Simulation summary

compound & space group & system & measured & method & remark & result \\
\hline
Hf₂Fe₄SnC & P4/mmm & - & - & DFT (PBEsol) & - & density 11.63 g/cm³; mean distance to the nearest neighbour 2.515 Å; lattice constant a 4.143 Å; lattice constant c 5.917 Å; mean distance from the Hf site to its first shell of neighbours 2.654 Å \\
BaCaTi₂O₆ & P4/mmm & -2% uniaxial deformation along [001] & - & DFT (PBEsol) & - & lattice constant a 5.567 Å; lattice constant c 3.825 Å; density 5.170 g/cm³; mean distance to the nearest neighbour 2.102 Å; shortest distance from Ti to its first shell of neighbours 1.912 Å; longest distance from Ti to its first shell of neighbours 1.969 Å \\
AgAsSe₂ & P3m1 & - & AgAsSe2 (R-3m): volume = 22.54 Å³/atom (diffraction) & DFT (PBEsol) & - & volume 26.1 Å³ per atom \\
KBiHf₂O₆ & Pmm2 & - & - & PET-OMat-S (machine-learned potential) & - & lowest optical phonon at the zone centre (negative if imaginary) -37.70 cm⁻¹ \\
InSnO₃Br & Pmmm & - & - & MACE-MPA-0 (machine-learned potential) & - & formation energy -1.17 eV per atom \\
GaTaCGe & P3m1 & ε_biax = +1% in the (0001) plane & - & DFT (PBE) & - & volume 17.7 Å³ per atom \\
MnFePtNi₉ & Amm2 & ε_biax = +1.2% in the (001) plane & - & DFT (PBEsol) & - & density of states within about 0.4 eV of the Fermi level 1.169 states/eV per atom; spin polarisation near the Fermi level -36.79 %; largest spin moment on one atom 3.258 μB; energy relative to the unstrained cell 3.684 meV/atom; mean in-plane stress, positive in tension 4.567 GPa \\
Ti₂NbVN₄ & R3m & ε_biax = -1.5% in the (101̄0) plane & - & BLYP & - & density of states within about 0.2 eV of the Fermi level 0.501 states/eV per atom \\
PbAs₂O₂Te₂ & R3̄m & - & - & r2SCAN+rVV10 & - & lowest optical phonon at the zone centre (negative if imaginary) -170.2 cm⁻¹ \\
wurtzite CdTe & P63mc & -2% biaxial strain in the (0001) plane & unstrained CdTe (F-43m): electron mass = 0.096 m_e (298 K, density-of-states) & DFT (PBE) & - & electron effective mass 0.06 electron masses \\
ZrCl4 & P2/c & - & - & HSE06@PBE & - & computed smallest direct gap 5.210 eV \\
InGaAl2Se6 & Cm & +1.2% biaxial strain in the (001) plane & - & DFT (r2SCAN) & doubtful & hole mass (harmonic mean over directions) 0.763 m_e \\